formula; space group; case; functional; result; observed
Li6O9Si2Ti; Cmc21; -; r²SCAN; formation energy per atom -2.74 eV/atom; -
O3Rh2; R-3c; -; r²SCAN; "shear modulus μ 112 GPa; E-modulus 293 GPa"; -
HgHCO3; P21/c; -; HSE06+D3; V/N 13.1 Å3/atom; -
BaIr2P2; I4/mmm; compare: structure; PBE against the same structure; ΔE_PBE relative to the trial's reported lower-energy structure 27 meV atom⁻¹; -
hexagonal Li2O2; P63/mmc; -; HSE06; computed bandgap 4.28 eV; optical gap = 3.0 eV (powder, 295 K, UV/Vis diffuse reflectance)
NaLiZnS2; P3m1; -; r²SCAN; "electron effective mass for density of states calculations 0.25 m0; m*e along the lightest axis 0.21 m0; electron effective mass in the heaviest direction 0.37 m0; splitting between the lowest and next conduction bands at the conduction band minimum 3.06 eV; density of states effective mass of holes mdh 3.22 m0; hole effective mass in the lightest direction 1.27 m0"; -
LaLu5Pd4; P4/mmm; -; r²SCAN; "mass per unit volume 10.57 g/cc; E_compound − E_competing phases 31 meV atom⁻¹; cohesive energy Ec 4.93 eV/atom; electronic DOS g(EF) 0.70 per eV per atom"; -
CaGeHNi; P4/nmm; wavelength: 633, thickness: 10; PBEsol; "C* 10; integrated solar absorptance A_sol of an optically flat surface 49 %; luminous transmittance T_lum at a film thickness of 10 nm 46 %; hyperbolic bandwidth 0.49 eV"; -